Formula & Space group & Case & Theory & Remark & Result & experiment \\
\hline
MgZnO2 & P3m1 & -2% uniaxial strain along [0001] & HSE06@PBE & - & calculated direct gap E_g,dir 3.513 eV & MgZnO2 (alloy, P63mc): band gap 4.5 eV (film) \\
rock-salt zirconium carbide & Fm-3m & P = 10 GPa & DFT (LDA) & - & volume 12.0 Å3/atom & ZrC (Fm-3m) at ambient pressure: volume 12.98 Å³/atom (298 K, diffraction) \\
vanadium(III) oxychloride & - & freestanding sheet, under an in-plane biaxial strain of +2% & WC & - & WF 5.43 eV & - \\
B20 CoGe & P213 & - & PET-OMat-S (machine-learned potential) & - & formation enthalpy -0.21 eV/atom & - \\
hafnium diselenide & P21/c & -1% biaxial strain parallel to (100) & DFT-PBE & - & E(ε) − E(0) 2.150 meV atom⁻¹; ⟨σ_∥⟩ (tension positive) -1.464 GPa & - \\
alpha-quartz-type gallium arsenate & - & +1.6% biaxial strain parallel to (10-10), zero out-of-plane strain & HSE06@PBE & - & calculated band gap 5.08 eV & - \\
palladium dioxide & I41/amd & - & DFT-PBEsol & - & formation enthalpy -0.22 eV/atom & - \\
MnNiCo6 & P4/mmm & - & MEAM (force field) & - & Voigt–Reuss–Hill shear modulus 83.22 GPa; Young's modulus (Voigt–Reuss–Hill average) 219.0 GPa; single-crystal elastic constant C11 280.9 GPa; single-crystal elastic constant C12 158.7 GPa; single-crystal elastic constant C13 155.9 GPa; single-crystal elastic constant C33 277.7 GPa & - \\
27R-silicon carbide & - & - & PBE0 & - & calculated band gap 3.65 eV & SiC (4H, P63mc): band gap 3.26 eV (below 5 K) \\
ScGa3Al2N6 & P3m1 & - & DFT-PBEsol & - & formation enthalpy -1.03 eV/atom & - \\
Au3In3N2As2 & P4mm & - & DFT-PBE & - & volume 20.6 Å3/atom & - \\
ordered In0.75Ga0.25Se & P3m1 & under uniaxial strain of -1.5% in the [1-100] direction & PBE+D3(BJ) & - & mean ε_trans 0.370 % & - \\
MoNb7N8 & Pmmm & - & MACE-MPA-0 (machine-learned potential) & - & volume 11.0 Å3/atom & - \\
LaAl3C3 & P63/mmc & - & PW91 & doubtful: it includes the strain energy of another functional's geometry & formation enthalpy -0.23 eV/atom & - \\
SnGeS4 & - & sheet & LAK & - & ionization energy 6.92 eV & - \\
ordered HfSe1.5Te0.5 & Cm & atomic ordering with P3m1 symmetry & PBE+D3(BJ) & - & volume 25.3 Å3/atom & - \\
Sn3SeO6 & P-1 & - & rev-vdW-DF2 & - & distance from Sn to its farthest first-shell neighbor 2.781 Å & - \\
In2AsAlN4 & I-4 & - & WC & - & calculated band gap 0.30 eV & - \\
ordered Hg0.25Cd0.75S0.5Se0.5 & P3m1 & +2% biaxial strain parallel to (0001) & GW (G0W0@PBEsol) & - & calculated band gap 0.61 eV & - \\
copper gallium sulfide & Pmm2 & - & SevenNet-0+D3(BJ) (machine-learned potential) & - & volume 18.3 Å3/atom & CuGaS2 (I-42d): volume 18.75 Å³/atom (diffraction) \\
CuPt-ordered Ga2PAs & R3m & +0.75% biaxial strain in the (11-20) plane & DFT-PBEsol & without LO-TO splitting & maximum zone-center phonon frequency (no LO-TO splitting) 345 cm-1 & - \\
La2FeSnS6 & Fm-3m & - & DFT-PBEsol & - & formation enthalpy -1.04 eV/atom & - \\
Li2ZrWO6 & P4/m & - & PBE+U & - & incompressibility 134 GPa & - \\
WTa2 & Fmmm & - & EAM (force field) & - & lowest optical phonon frequency at Γ (imaginary shown as negative) 76.08 cm-1 & - \\